Simulation summary

crystal; symmetry; case; functional; remark; result; expt.
molybdenum sulfide selenide (MoSeS); C2/m; under biaxial strain of -2% in the (100) plane; PBE+D3(BJ); -; V/N 18.0 Å³/atom; -
ordered NiSe₀.₅S₀.₅; P6̄m2; shear strain of +5.4% between the [11̄00] and [0001] directions; GGA-PBE; -; "Fermi velocity averaged over the Fermi surface 3.635 10⁵ m/s; energy relative to the unstrained structure 0.154 meV per atom; shearing stress 0.112 GPa"; -
BiMnS₃; C2/m; -; rev-vdW-DF2; -; V/N 21.7 Å³/atom; -
BaO₆SnZr₂; P4/mmm; in the unit cell of SrSnZr₂O₆; GGA-PBEsol; -; computed lowest direct bandgap 3.103 eV; -
Si3Ge2; R-3m; -; DFT-LDA; -; V/N 16.0 Å³/atom; -
GeN₄Si₂; P1; -0.5% uniaxial deformation along [010]; GGA-PBEsol; without LO-TO splitting; ω_max(Γ) 1001 cm-1; -
LiNbO3-type nickel titanate; -; -; r²SCAN; doubtful; hole effective mass (harmonic mean over directions) 4.015 mₑ; -
TiNiAl2; Pmc21; -; EAM (force field); -; compression modulus 74 GPa; -
F₆Pb₂Sr; I4/mmm; -; SevenNet-0 (machine-learned potential); -; V/N 18.8 Å³/atom; -
Ba₂CuH₆; Cmce; -; PET-MAD-S 1.6 (machine-learned potential); -; heat of formation -0.40 eV atom⁻¹; -
chalcopyrite silver gallium telluride; -; -; GGA-PBE; -; computed band gap Eg 0.20 eV; band gap = 1.32 eV (chalcopyrite, direct)
Al₂NP; R3m; -; r²SCAN+D3(BJ)-ATM; -; V/N 14.9 Å³/atom; -
AgCuIn₄; I422; +3% uniaxial deformation along [001]; r²SCAN; -; lowest ω_opt(Γ) (< 0 if imaginary) 58.51 cm-1; -
ordered Na₀.₅Li₀.₅AlO₂; C2/m; -; GGA-PBEsol; -; heat of formation -2.67 eV atom⁻¹; -
La₄LuO₉Y; Cm; under biaxial strain of +1% in the (100) plane; GGA-PBEsol; -; "lattice parameter along the a axis 13.41 Å; lattice parameter b 3.883 Å; c-axis length 8.979 Å; density 7.066 g/cm^3; average nearest-neighbour interatomic distance 2.290 Å; smallest first-neighbour distance of yttrium 2.217 Å"; -
CaCO3; Pnma; +0.8% biaxial strain in the (001) plane; r²SCAN; -; "energy relative to the unstrained structure 0.341 meV per atom; average in-plane stress (tensile positive) 0.709 GPa"; -
MoSeTe; C2/m; -; rev-vdW-DF2; -; "lattice parameter along the a axis 27.87 Å; lattice parameter b 3.420 Å; c-axis length 5.907 Å; density 7.267 g/cm^3; average nearest-neighbour interatomic distance 2.602 Å; angle β between the conventional lattice vectors a and c 100.9 °"; -
Al3PAs2; P3m1; on the lattice of Ga3PAs2; GFN1-xTB (tight binding); -; lowest ω_opt(Γ) (< 0 if imaginary) 54.17 cm-1; -
MoReS₄; -; sheet, biaxial strain ε∥ = -0.8%; LDA+SOC; -; work function Φ 4.79 eV; -
Sn2SSe3; P3m1; at 6 GPa; SevenNet-0+D3(BJ) (machine-learned potential); -; V/N 21.8 Å³/atom; -
Co₆TaTi; P4/mmm; -; DFT-LDA; doubtful; heat of formation -0.35 eV atom⁻¹; -
wurtzite GaSb; P63mc; +0.5% biaxial strain in the (0001) plane; PBE0; -; computed band gap Eg 1.35 eV; GaSb (P63mc): band gap = 0.84 eV (nanostructure, monochromated valence EELS onset)
SSeW; -; sheet, biaxial strain ε∥ = +0.8%; HSE06@PBE; -; computed lowest direct bandgap 2.098 eV; -
Ca2TiSnO6; P4/mmm; -; GGA-PBE; doubtful; CBM effective mass 0.67 mₑ; -
cubic perovskite CsF₃Hg; -; -; GGA-PBE; -; V/N 20.4 Å³/atom; volume = 19.09 Å³/atom (diffraction)
Pb3SnS4; P4/mmm; -; GGA-PBE; -; "density 6.775 g/cm^3; average nearest-neighbour interatomic distance 2.962 Å; lattice parameter along the a axis 4.217 Å; c-axis length 11.97 Å; ⟨d⟩ from the S site to its 6 NNs 2.986 Å"; -
anatase TiO2; I41/amd; +2% biaxial strain in the (001) plane, other dimensions held; GFN1-xTB (tight binding); -; lowest ω_opt(Γ) (< 0 if imaginary) -112.6 cm-1; -
AsIn₃P₂; Pmm2; -; r²SCAN; -; computed lowest direct bandgap 0.664 eV; -
AsEuFe₂P; I4mm; uniaxial [100] strain of -2.4%, laterally clamped; GGA-PBE; -; "maximum atom-resolved spin moment 6.484 Bohr magnetons; energy relative to the unstrained structure 7.056 meV per atom; longitudinal stress in uniaxial tension (+) or compression (−) -5.722 GPa"; -
ordered Sc₀.₂₅In₀.₂₅Al₀.₅N; P2/m; -; WC; doubtful: it includes the strain energy of another functional's geometry; heat of formation -1.24 eV atom⁻¹; -
Cu₃In₅SbSn₃; Amm2; -0.8% uniaxial deformation along [010]; revPBE+D3(BJ); -; computed band gap Eg 0.00 eV; -
MgCdHg3ZnTe6; P1; +3.6% uniaxial strain along [010], other dimensions held; r²SCAN; -; "energy relative to the unstrained structure 7.858 meV per atom; longitudinal stress in uniaxial tension (+) or compression (−) 2.077 GPa"; -